Compound, Space group, Case, Theory, Remark, Result, experiment
tantala, No. 59, -, PET-OMat-S (machine-learned potential), -, volume per atom 14.1 Å3/atom, Ta2O5 (Pmmm): volume 12.73 Å³/atom (diffraction)
Zr3NbSi2C2, No. 156, -, PET-OMat-S (machine-learned potential), without LO-TO splitting, highest Γ-point phonon frequency 575 cm-1, -
MoTlOCl4, No. 5, +1.5% isotropic strain within the (100) plane, M05-2X, -, magnetic moment per atom 0.14 μB per atom, -
In6AlAs6Sb, No. 160, -, PET-MAD-S 1.6 (machine-learned potential), -, C44 21.34 GPa; Poisson's ratio (Voigt–Reuss–Hill average) 0.309; calculated Vickers hardness (empirical relation) 3.616 GPa; longitudinal sound velocity vl (polycrystalline) 4.019 km/s; transverse acoustic velocity vT in polycrystalline form 2.113 km/s; Debye temperature ΘD from the average sound velocity 230.4 K, -
FrLiCuPo2, No. 119, -, HISS, -, computed energy band gap 0.00 eV, -
ZrV2S4Se2, No. 164, -2.25% isotropic strain within the (0001) plane, DFT-LDA, doubtful, E_strained − E_unstrained 9.046 meV per atom; mean in-plane normal stress in the tension-positive convention -3.388 GPa, -
In2AlGaSe6, No. 1, -, PET-MAD-S 1.6 (machine-learned potential), -, formation enthalpy -0.77 eV atom⁻¹, -
Cs2SrPb2Se2S2, No. 12, -, PET-MAD-S 1.6+D3(BJ) (machine-learned potential), -, Voigt–Reuss–Hill shear modulus 11.80 GPa; VRH-averaged elastic modulus E 29.73 GPa; Poisson's ratio (Voigt–Reuss–Hill average) 0.260; longitudinal sound velocity vl (polycrystalline) 2.611 km/s; transverse acoustic velocity vT in polycrystalline form 1.488 km/s; Debye temperature ΘD from the average sound velocity 151.6 K, -
PdO2, R-3m, -, HSE06+D3, -, computed energy band gap 2.73 eV, -
SrMgOTe, No. 186, -, SevenNet-l3i5 (machine-learned potential), -, lowest zone-center optical phonon frequency (negative if imaginary) 45.42 cm-1, -
Sr2SiGeN4, No. 82, -, r2SCAN+D3(BJ), -, harmonic mean of the directional hole effective masses 1.314 m_e; highest phonon frequency at q = 0 for the cell used in the calculation 869.6 cm-1, -
SnZn3SSe3, No. 25, -, r²SCAN, -, volume per atom 24.9 Å3/atom, -